We ran MACE-MPA-0 (machine-learned potential) on Sn3SiO8 (Immm, No. 71) (ordered variant in Imm2) and found that its E − E(Immm ordering) is -0.001 meV/atom.

We ran GW (G0W0@PBE) on HfGeO4 (Cmmm, No. 65) (fixed HfSnO4 cell) and found that its computed direct band gap is 1.728 eV.

When Rb3MnF6 (I4/mmm, No. 139) is calculated with RPBE, the magnetic moment per atom is 0.4 μB per atom.

When 2H-CuGaO2 (P63/mmc) (-1% biaxial strain in the (0001) plane) is calculated with PBE (remark: without LO-TO splitting), the highest optical phonon frequency at Γ is 721 cm^-1. Experimentally, unstrained CuGaO2 (rhombohedral delafossite, R-3m) has a highest zone-centre phonon of 729 cm⁻¹ (Raman spectroscopy).

We ran PET-OMat-S (machine-learned potential) on GeSiO4 (Cmmm) (+1.5% biaxial strain in the (001) plane, other dimensions held) and found that its ΔE vs. the undeformed cell is 5.398 meV/atom and its mean in-plane stress σ∥ (positive = tensile) is 6.191 GPa.

When TaW2MoS8 (Pmm2) (-1% uniaxial strain along [100]) is calculated with GFN1-xTB (tight binding), the V/N is 17 Å³ per atom.

When PdNi3 (C2/m, No. 12) (under uniaxial strain of +0.8% in the [001] direction) is calculated with revPBE, the average DOS within approximately ±0.2 eV of the Fermi level is 1.675 states/eV per atom, the spin polarization ratio near the Fermi energy is -80.33 % and the highest spin moment of any atom is 0.747 Bohr magnetons.

When ZrSi5Ge6 (P3m1, No. 156) is calculated with PET-MAD-S 1.6 (machine-learned potential), the heat of formation is 0.1 eV atom⁻¹.